First-principles data

Crystal  Symmetry  System  Method  Remark  Result  experiment
Mg3Ir2PtIn3  P-62m  -  r2SCAN  -  unit cell dimension a 7.600 Å; unit-cell edge length c 3.182 Å; crystal density 10.40 g/cc; mean NN distance 2.742 Å; shortest interatomic distance 2.648 Å  -
Al4B2As3Sb3  Cm  Ge-for-Sb substitution (site 2 of 3), 1 in 9  r2SCAN  -  unit cell dimension a 17.55 Å; lattice parameter b 3.877 Å; unit-cell edge length c 7.985 Å; mean dopant–nearest-neighbour distance 2.071 Å; relative change in mean atomic volume -1.612 %  -
D019 WCo3  -  Mo-for-Co substitution, 1 in 18  r2SCAN  -  unit cell dimension a 5.099 Å; unit-cell edge length c 4.135 Å; mean distance between the dopant and its 12 nearest neighbours 2.588 Å; relative change in mean atomic volume 2.415 %  -
La4Au3Ag  Pm  Zn substituting for Ag, 1 in 4  r2SCAN  -  unit cell dimension a 5.960 Å; lattice parameter b 4.872 Å; unit-cell edge length c 7.651 Å; mean distance between the dopant and its 9 nearest neighbours 3.161 Å; relative change in mean atomic volume -0.275 %  -
Ga4PAsSb2  Cm  Te-for-P substitution (site 1 of 2), 1 in 4  r2SCAN  -  unit cell dimension a 13.77 Å; lattice parameter b 4.224 Å; unit-cell edge length c 14.39 Å; mean distance between the dopant and its 4 nearest neighbours 2.726 Å; relative change in mean atomic volume 3.232 %  -
L10 iron platinum  -  Zn-for-Fe substitution, 12.5% Zn  r2SCAN  -  unit cell dimension a 2.756 Å; unit-cell edge length c 3.676 Å; mean distance between the dopant and its 12 nearest neighbours 2.719 Å; relative change in mean atomic volume 0.330 %  -
cubic titanium trifluoride  -  Co-for-Ti substitution, 1 in 8  r2SCAN  -  unit cell dimension a 3.907 Å; mean distance between the dopant and its 6 nearest neighbours 2.037 Å; relative change in mean atomic volume -0.272 %  -
La2MnIr4As3  C222  Pb substituting for As (4-fold site), 1 in 9  r2SCAN  not the ground state  unit cell dimension a 5.947 Å; lattice parameter b 5.945 Å; unit-cell edge length c 10.71 Å; mean distance between the dopant and its 4 nearest neighbours 2.742 Å; relative change in mean atomic volume 2.103 %  -
In5Ga2P5As2  Cm  Hg-for-In substitution (site 1 of 5), 1 in 15  r2SCAN  -  unit cell dimension a 7.132 Å; lattice parameter b 4.120 Å; unit-cell edge length c 23.81 Å; mean distance between the dopant and its 4 nearest neighbours 2.552 Å; relative change in mean atomic volume -0.166 %  -
Ti4Cu2O  Fd-3m  H-for-O substitution, 1 in 4  r2SCAN  -  unit cell dimension a 11.41 Å; mean distance between the dopant and its 6 nearest neighbours 2.162 Å; relative change in mean atomic volume 0.500 %  -
WMoS3Se  P-3m1  As-for-Se substitution, 1 in 6  r²SCAN+D3(BJ)  -  unit cell dimension a 3.204 Å; unit-cell edge length c 24.86 Å; mean distance between the dopant and its 3 nearest neighbours 2.527 Å; relative change in mean atomic volume -0.643 %  -
SrAu2AgZn2  P-3m1  -  r2SCAN  -  unit cell dimension a 4.471 Å; unit-cell edge length c 7.172 Å; crystal density 9.631 g/cc; mean NN distance 2.760 Å; shortest interatomic distance 2.596 Å  -
NbW2C3  P-6m2  N-for-C substitution (next to 6 W), 1 in 12  r2SCAN  -  unit cell dimension a 2.946 Å; unit-cell edge length c 8.566 Å; mean distance between the dopant and its 6 nearest neighbours 2.219 Å; relative change in mean atomic volume -0.388 %  -
In2AlPAs2  I-4m2  -  HSE06  -  unit cell dimension a 4.160 Å; unit-cell edge length c 17.70 Å; crystal density 4.743 g/cc; mean NN distance 2.516 Å; shortest interatomic distance 2.479 Å  -
Sc2Rh4ZnSn  R-3m  -  r2SCAN  -  unit cell dimension a 4.444 Å; unit-cell edge length c 21.80 Å; crystal density 9.159 g/cc; mean NN distance 2.672 Å; shortest interatomic distance 2.631 Å  -
Hf3C2Si  P6_3/mmc  Ge-for-Si substitution, 25% Ge  r2SCAN  -  unit cell dimension a 3.296 Å; unit-cell edge length c 18.58 Å; mean distance between the dopant and its 6 nearest neighbours 2.851 Å; relative change in mean atomic volume 0.397 %  -
LaIrAl3  I4mm  Gd-for-La substitution, 1 in 5  PBEsol  -  unit cell dimension a 4.255 Å; unit-cell edge length c 10.83 Å; mean distance between the dopant and its 16 nearest neighbours 3.338 Å; relative change in mean atomic volume -1.015 %  -
CdI2-type zirconium ditelluride  -  Ga-for-Zr substitution, 25% Ga  r²SCAN+D3(BJ)  -  unit cell dimension a 3.995 Å; unit-cell edge length c 6.618 Å; mean distance between the dopant and its 6 nearest neighbours 2.859 Å; relative change in mean atomic volume -0.743 %  -
φ-AgIn2  I4/mcm  Ir-for-In substitution, 1 in 16  r2SCAN  -  unit cell dimension a 6.849 Å; unit-cell edge length c 5.690 Å; mean distance between the dopant and its 15 nearest neighbours 3.387 Å; relative change in mean atomic volume -1.134 %  -
MgZrIrAl  F-43m  Ga substituting for Al, 12.5% Ga  HSE06  -  unit cell dimension a 6.402 Å; mean distance between the dopant and its 8 nearest neighbours 2.779 Å; relative change in mean atomic volume -0.067 %  -
PNF2  Cmc2_1  -  r²SCAN+D3(BJ)  -  unit cell dimension a 8.424 Å; lattice parameter b 5.180 Å; unit-cell edge length c 4.919 Å  a = 8.69, b = 5.38, c = 4.86 Å (diffraction, on the paper's own axes)
Pt2S3 (platinum sesquisulfide)  R-3m  Rh-for-Pt substitution (3-fold site), 1 in 12  r²SCAN+rVV10  -  unit cell dimension a 3.567 Å; unit-cell edge length c 49.00 Å; mean distance between the dopant and its 3 nearest neighbours 2.230 Å; relative change in mean atomic volume 0.070 %  -
MgCu2SiSe4  Pmn21  Cd substituting for Cu, 1 in 8  r2SCAN  -  unit cell dimension a 8.051 Å; lattice parameter b 6.845 Å; unit-cell edge length c 6.563 Å; mean distance between the dopant and its 4 nearest neighbours 2.635 Å; relative change in mean atomic volume 2.909 %  -
Ge4SSe3  -  B-for-Ge substitution (site 3 of 4) in a sheet, 1 in 16  PBEsol  -  unit cell dimension a 3.809 Å; lattice parameter b 8.363 Å; distance between the outermost atomic planes 2.636 Å; mean distance between the dopant and its 3 nearest neighbours 1.990 Å; relative change in area per atom 0.609 %  -